FeCoNi(100) surface in I4mm, film thickness 6.1 Å by BLYP => net magnetic moment μ 1.70 μB per atom
cubic germanium(II) telluride by GGA-PBEsol => bulk modulus B$_{0}$ 58 GPa; vs observed: GeTe (R3m): bulk modulus 36.7 GPa (resonant ultrasound spectroscopy at room temperature)
LaGaSb$_{2}$ in C222$_{1}$ by PET-OMat-S (machine-learned potential) => formation energy per atom -0.69 eV per atom
PtPdS$_{4}$ in P2/m, isolated sheet, 1 ML by rev-vdW-DF2 => formation energy per atom -0.30 eV per atom
NaBa3SbO6 in R-3c by LDA => formation energy per atom -2.64 eV per atom
SnSTe in P3m1, neutral hydrogen interstitial (H$_\text{i}$), 24 atoms per supercell, pure elements as reference by RPBE+D3 (remark: doubtful: it includes the strain energy of another functional's geometry) => defect formation energy 0.67 eV
MgTa2O6 in Amm2 by PBE+U => volume per atom 17.6 Å³ per atom; vs observed: MgTa2O6 (P42/mnm): volume 11.38 Å³/atom (diffraction)
TiNbAl$_{6}$ in C2/m, germanium on the aluminum site (Ge$_\text{Al}$) (next to 8 Al, 1 Nb and 3 Ti), 1 out of 18 by r²SCAN => DOS near E$_{F}$ (about ±0.4 eV) 0.255 states/eV per atom
CoFe in Cmmm by LDA => net magnetic moment μ 2.09 μB per atom; vs observed: CoFe (CsCl type (B2), Pm-3m): saturation moment per atom 2.35 μB (atomically ordered)
α-NaS in P-62m by r²SCAN (remark: doubtful: it includes the strain energy of another functional's geometry) => formation energy per atom -1.02 eV per atom; vs observed: formation enthalpy -48.1 kcal/mol (298 K)
RbSmTe$_{2}$ in R-3m by GGA-PBEsol => volume per atom 38.0 Å³ per atom
VSn2SSe5 in Cm, sheet, 2 layers by PBE+D3(BJ) (remark: doubtful) => E$_{vac}$ − E$_{F}$ 5.66 eV
HgSnCO in R3m by GGA-PBE => unit-cell edge length a 3.618 Å, c 18.20 Å, crystallographic density D$_{x}$ 8.387 g/cm³, ⟨d$_{NN}$⟩ 2.109 Å, shortest interatomic contact 2.036 Å
Y$_{2}$OTe$_{2}$ in P-6m2 by GGA-PBE => volume per atom 27.9 Å³ per atom
Hf3ZrMn8 in P3m1 by GGA-PBEsol => formation energy per atom -0.28 eV per atom
Al$_{2}$B$_{3}$P$_{5}$(010) surface in Cm, film thickness 5.1 Å by GGA-PBEsol => surface energy σ 1.16 J/m^2
TiTaWMo(010) surface in Cmm2, film thickness 9.1 Å by LDA => DOS near E$_{F}$ (about ±0.2 eV) 1.125 states/eV per atom
NbW$_{2}$SnS$_{8}$ in P-6m2, tellurium on the sulfur site (Te$_\text{S}$) (site 2 of 4), 1 out of 24 by revTPSS => DOS near E$_{F}$ (about ±0.4 eV) 0.228 states/eV per atom
Li$_{2}$GaPTe in P4/mmm by GGA-PBE => volume per atom 20.5 Å³ per atom
WMoS$_{3}$Te in Pm by rev-vdW-DF2 => bulk modulus B$_{0}$ 50 GPa
TiSn$_{2}$S$_{6}$ in C2/m, bismuth on the tin site (Bi$_\text{Sn}$), 1 out of 6 by PET-OMAD-S+D3(BJ) (machine-learned potential) => energy of substitution 1.16 eV
ZnWO4 in P2/c, (010) surface, 5.8 Å film by GGA-PBEsol (remark: doubtful: it includes the strain energy of another functional's geometry) => surface energy σ 0.39 J/m^2
copper indium selenide(11-20) surface in R3m, film thickness 6.1 Å by r²SCAN => VBM depth below vacuum 4.95 eV; vs observed: CuInSe2 (I-42d): ionisation energy 5.65 eV (single crystal, (011) face, photoelectron spectroscopy)
diamond-cubic germanium by GFN1-xTB (tight binding) => bulk modulus B$_{0}$ 70 GPa; vs observed: bulk modulus 75 GPa (diamond, single crystal, adiabatic)